Computed values

HSE12 predicts that Nb2IrPtSi2 (P21/c) (2 + 2 superlattice) has a volume of 14.7 Å³ per atom.

HSE06 gives Sr2CuBi (Fm-3m) a volume of 31.8 Å³ per atom.

PBEsol gives Sr2Ca2NiCo3 (Pmm2) (1 + 1 superlattice) a volume of 23.0 Å³ per atom.

PET-OMAD-S (machine-learned potential) gives VAgAu (C2/m) (2 + 2 superlattice) a volume of 15.6 Å³ per atom.

AM05 predicts that Au2InSn (P-6m2) (1 + 1 superlattice) has a volume of 22.0 Å³ per atom.

r²SCAN gives hafnon (hafnium silicate) a volume of 10.7 Å³ per atom. When it is measured, the volume is 10.73 Å³/atom (diffraction).

SevenNet-0+D3(BJ) (machine-learned potential) gives WMoAsPBr2 (P3m1) (2 + 2 superlattice) (remark: doubtful: it relaxed to a cell whose proportions differ from the given one's by over 8%) a volume of 20.5 Å³ per atom.

HSE06 predicts that antifluorite magnesium silicide has a volume of 21.1 Å³ per atom. Measurements on Mg2Si (Fm-3m) find a volume of 21.34 Å³/atom (diffraction).